When RhPdZnAl [#99] (under uniaxial strain of +1.5% in the [110] direction) is calculated with r2SCAN, the calculated bandgap energy is 0.00 eV.
We ran HSE06 on zinc blende MgTe (under uniaxial strain of +1% in the [110] direction) and found that its calculated bandgap energy is 3.21 eV. Measurements on unstrained MgTe (F-43m) find a band gap of 3.67 eV (2 K).
We ran HISS+SOC on ordered PbSi₁.₅Ge₂.₅ [#160] and found that its calculated bandgap energy is 0.00 eV.
When Cs₄Cu₃Ag [#25] ((001) biaxial strain, ε = -1%) is calculated with HISS, the calculated bandgap energy is 0.00 eV.
We ran PBEsol on ordered Ga₀.₂₅Al₀.₇₅P₀.₅As₀.₅ [#25] (P = 1.5 GPa) and found that its calculated bandgap energy is 1.29 eV.
We ran rVV10 on ZrNbGeS₆ [#156] and found that its calculated bandgap energy is 0.00 eV.
We ran DD-RSH-CAM on CsKBr2 [Fm-3m] (on the lattice of RbKBr2) and found that its calculated bandgap energy is 7.31 eV.
When ordered Cd₀.₃₇₅Zn₀.₆₂₅O [#156] is calculated with GW (G0W0@HSE06), the calculated bandgap energy is 1.49 eV.
We ran DSH on GaAl2P3 [C222] and found that its calculated bandgap energy is 2.39 eV.
When monoclinic Cu2GeS3 [Cc] (-1.5% biaxial strain in the (001) plane) is calculated with HISS, the calculated bandgap energy is 2.02 eV. In the lab, unstrained Cu2GeS3 (Cc) shows a band gap of 1.59 eV (exciton photoluminescence).
We ran M06 on AgPN2 [I-42d] and found that its calculated bandgap energy is 4.21 eV.
We ran r2SCAN+D3(BJ)+SOC on Zr₅ScRu₂Pt₄ [#107] and found that its calculated bandgap energy is 0.00 eV.
We ran HSE06 on Zr4Cu [I4/mmm] and found that its calculated bandgap energy is 0.00 eV.
When wurtzite ZnSe (under uniaxial strain of +0.5% in the [112̄0] direction) is calculated with HSE06, the calculated bandgap energy is 2.44 eV. In the lab, unstrained ZnSe (wurtzite, P63mc) shows a band gap of 2.79 eV (300 K, direct).
When BaGaSi [#187] is calculated with r2SCAN, the calculated bandgap energy is 0.00 eV.
When ordered PbS₀.₄Se₀.₆ [#139] is calculated with HSE06, the calculated bandgap energy is 0.77 eV.